DFT results

Task: estimate the AM05 result for EuCu2Si2 in I4/mmm, #139 (under 16 GPa).
Answer: calculated band gap 0.0 eV

Q: What does PBEsol give for Fe5Co2Pt in I-4m2?
A: The calculated band gap is 0.0 eV.

Q: What does HSE06 give for As3Al5N7P in P3m1, #156?
A: The calculated band gap is 0.0 eV.

Q: What does r²SCAN+SOC give for AgTeS2 in Pmn21, #31 ((010) in-plane biaxial strain of +2%, no out-of-plane cell relaxation)?
A: The calculated band gap is 0.0 eV.

Q: What does r²SCAN+rVV10 give for Hf4S5Te3 in P3m1?
A: The calculated band gap is 0.0 eV.

Q: What does HSE06 give for HfTa2TiO8 in P2/m (at 2.5 GPa)?
A: The calculated band gap is 0.0 eV.

Q: What does GW (G0W0 from r²SCAN) give for Ti2ZrSnS8 in P2/m, #10 (keeping the Hf2ZrSnS8 lattice)?
A: The calculated band gap is 1.0 eV.

Q: What does LDA give for IrCu11 in P-62m (+3% biaxial strain in the (11-20) plane, other dimensions held)?
A: The calculated band gap is 0.0 eV.

Q: What does HSE06 give for CaO?
A: The calculated band gap is 5.3 eV.
Experimentally, it has a band gap of 7.0 eV.

Task: estimate the SCAN result for Zr3As4 in I-43d, #220.
Answer: calculated band gap 0.0 eV

Q: What does HSE06 give for In2HgTe2 in P21/m, #11?
A: The calculated band gap is 0.0 eV.

Q: What does evGW@r²SCAN give for Cd4SSe2Te in Amm2, #38 (under 4 GPa)?
A: The calculated band gap is 1.4 eV.

Q: What does rev-vdW-DF2 give for V2Sn3SSe9 in P3m1 (on the lattice of Ta2Sn3SSe9)?
A: The calculated band gap is 0.0 eV.

Q: What does PBEsol+U give for NiCdF6 in R-3, #148 ([0001] axis strained uniaxially by -1%)?
A: The calculated band gap is 1.9 eV.

Q: What does BLYP give for Zr3In in P63/mmc, #194?
A: The calculated band gap is 0.0 eV.

Q: What does HSE06 give for Ag3Ge in Pm-3m, #221?
A: The calculated band gap is 0.0 eV.

Q: What does rev-vdW-DF2 give for In3B2AsSb4 in Imm2, #44?
A: The calculated band gap is 0.0 eV.

Task: estimate the WC result for HgCd6Se5Te2 in R3m, #160.
Answer: calculated band gap 0.0 eV

Task: estimate the HSE06 result for UTcC2 in Pnma (+3% shear strain between [001] and [100]).
Answer: calculated band gap 0.0 eV

Task: estimate the PBEsol+D3(BJ) result for SrAu2Sn2 in P4/nmm, #129.
Answer: calculated band gap 0.0 eV

Task: estimate the HSE06 result for BaLaBiZrO6 in R3, #146.
Answer: calculated band gap 4.5 eV

Q: What does HSE06 give for BaSrTl2I6 in R3, #146?
A: The calculated band gap is 4.3 eV.

Task: estimate the M08-HX result for PbFCl-type NdSF.
Answer: calculated band gap 4.1 eV
When it is measured, the optical gap is 2.6 eV (tetragonal, PbFCl type, diffuse reflectance).

Task: estimate the LDA result for TaMo2O8 in C2/m.
Answer: calculated band gap 0.0 eV

Task: estimate the HSE06 result for In2Ga2ZnCuO8 in Pm, #6.
Answer: calculated band gap 1.9 eV

Task: estimate the PBEsol+D3(BJ) result for C18H10F2N2O4 in P21/c, #14.
Answer: calculated band gap 0.0 eV

Task: estimate the HSE06 result for In6N4PAs in P3m1 (-2% biaxial strain in the (0001) plane).
Answer: calculated band gap 0.0 eV

Q: What does PBEsol give for Ba2SrWO6 in C2/m, #12?
A: The calculated band gap is 2.8 eV.

Q: What does LAK give for LaZrNO2 in Pmma (on the lattice of LaTiNO2)?
A: The calculated band gap is 1.9 eV.
Experimentally, unstrained LaZrNO2 (Pnma) has a band gap of 2.8 eV.

Q: What does rVV10 give for RuNi3Al4 in P4/mmm, #123?
A: The calculated band gap is 0.0 eV.

Task: estimate the BEEF-vdW result for AgAu5In4Sb4 in P-1, #2 (under 6 GPa).
Answer: calculated band gap 0.0 eV

Q: What does HSE06 give for KLaBr4 in P4/mmm, #123?
A: The calculated band gap is 4.1 eV.